{"formula": "SrPtAs", "sg": "P63/mmc", "case": "(11-20) surface, 6.3 Å film", "xc": "DFT-LDA", "electron work function [eV]": 3.93}
{"formula": "copper zirconium antimonide (CuZr2Sb3)", "sg": "No. 115", "case": "neutral Sb monovacancy (V_Sb) (5-fold site), 24-atom cell", "xc": "GGA-PBEsol", "mean outward displacement of first-shell atoms from the defect site [angstrom]": 0.031, "maximum host-atom displacement Δr_max [angstrom]": 0.084}
{"formula": "montroydite (HgO)", "sg": "Pnma", "case": "neutral Hg vacancy, 32-atom cell, Hg-rich", "xc": "DFT-LDA", "remark": "doubtful: it includes the strain energy of another functional's geometry", "formation energy E_f [eV]": 2.30}
{"formula": "magnesium zinc oxide (MgZnO2)", "sg": "No. 12", "case": "(010) face, 4.5 Å film", "xc": "rigid-ion Morse (force field)", "surface formation energy [J m-2]": 2.02}
{"formula": "Mn-W compound MnW", "sg": "No. 221", "xc": "SCAN", "DOS near EF (about ±0.4 eV) [states/eV per atom]": 1.006, "spin polarization around the Fermi energy [%]": 52.98, "largest local magnetic moment (spin contribution) [μB]": 1.751}
{"formula": "platinum(IV) sulfide", "case": "neutral S monovacancy (V_S) in a sheet, under +2% of biaxial strain in its plane, 36-atom cell, S-rich", "xc": "GGA-PBE", "remark": "doubtful: it includes the strain energy of another functional's geometry", "formation energy E_f [eV]": 1.89}
{"formula": "C40 tantalum disilicide(0001)", "sg": "No. 181", "case": "8.7 Å film", "xc": "PET-MAD-S 1.6 (machine-learned potential)", "surface formation energy [J m-2]": 2.25}
{"formula": "titanium vanadium carbide (Ti2VC3)", "sg": "No. 71", "xc": "MS2", "DOS near EF (about ±0.4 eV) [states/eV per atom]": 0.298}
{"formula": "CuGaSTe(11-20)", "sg": "No. 160", "case": "6.0 Å film", "xc": "GGA-PBEsol", "CBM depth below vacuum [eV]": 4.68}
{"formula": "magnesium metagermanate(001)", "sg": "No. 12", "case": "5.9 Å film", "xc": "GGA-PBE", "CBM depth below vacuum [eV]": 4.45}
{"formula": "molybdenum tungsten nitride (MoW2N3)", "sg": "No. 155", "case": "C incorporated on the N sublattice (C_N), 1 in 12", "xc": "r2SCAN meta-GGA", "a [angstrom]": 4.966, "lattice parameter c [angstrom]": 8.571, "⟨d⟩ from the doped site to its 6 NNs [angstrom]": 2.170, "relative change in mean atomic volume [%]": 0.172}
{"formula": "TiTaGe2Si2(100)", "sg": "No. 5", "case": "8.5 Å film", "xc": "WC", "remark": "doubtful: it includes the strain energy of another functional's geometry", "surface formation energy [J m-2]": 1.86}
{"formula": "PtNiAl2", "sg": "Pmn21", "case": "(100) surface, 6.2 Å film", "xc": "GGA-PBE", "surface formation energy [J m-2]": 1.59}
{"formula": "wurtzite magnesium telluride", "xc": "PET-OMat-S (machine-learned potential)", "volume [Å3/atom]": 34.5, "experiment": "volume 32.42 Å³/atom (diffraction)"}
{"formula": "GaAl2P3", "sg": "I-4m2", "case": "(100) surface, 5.8 Å film", "xc": "HSE06@PBE", "calculated minimum direct band gap [eV]": 1.357}
{"formula": "thallium gallium sulfide", "sg": "No. 156", "xc": "PBE+D3(BJ)", "volume [Å3/atom]": 24.1}
{"formula": "Fe-Pt-Ni compound Fe5Pt2Ni3", "sg": "No. 123", "case": "Ru incorporated on the Fe sublattice (Ru_Fe) (next to 4 Fe and 8 Pt), 20% Ru", "xc": "GGA-PBEsol", "a [angstrom]": 2.607, "lattice parameter c [angstrom]": 17.83, "⟨d⟩ from the doped site to its 12 NNs [angstrom]": 2.681, "relative change in mean atomic volume [%]": 1.694}
{"formula": "thallous oxide", "sg": "No. 166", "xc": "r2SCAN+rVV10", "CBM effective mass [m_0]": 0.18}
{"formula": "Y3C2Br(11-20)", "sg": "No. 164", "case": "7.2 Å film", "xc": "GGA-PBE", "IP [eV]": 2.57}
{"formula": "strontium hafnium tin oxide (Sr2HfSnO6)", "sg": "No. 87", "case": "(100) face, 11.4 Å film", "xc": "GGA-PBEsol", "surface formation energy [J m-2]": 1.29}
{"formula": "potassium scandium bromide (KScBr4)", "sg": "No. 65", "case": "(010) face, 21.2 Å film", "xc": "HSE06 hybrid DFT", "CBM depth below vacuum [eV]": 3.83}
{"formula": "KAgSiO3", "sg": "No. 15", "xc": "r2SCAN meta-GGA", "volume [Å3/atom]": 14.0}
{"formula": "iron", "case": "(111) slab, about 8 Å thick, with Ag for the outermost Fe", "xc": "GGA-PBE", "average nearest-neighbor distance [angstrom]": 2.454, "z_max − z_min of the atomic positions [angstrom]": 8.114, "nearest-neighbor distance between a substituted site and the rest of the film [angstrom]": 2.654}
{"formula": "hexagonal NiSe", "sg": "P63/mmc", "case": "(10-10) surface, 6.3 Å film", "xc": "DFT-LDA", "average nearest-neighbor distance [angstrom]": 2.381, "film thickness (nucleus to nucleus) [angstrom]": 5.010, "shortest nearest-neighbor distance [angstrom]": 2.366}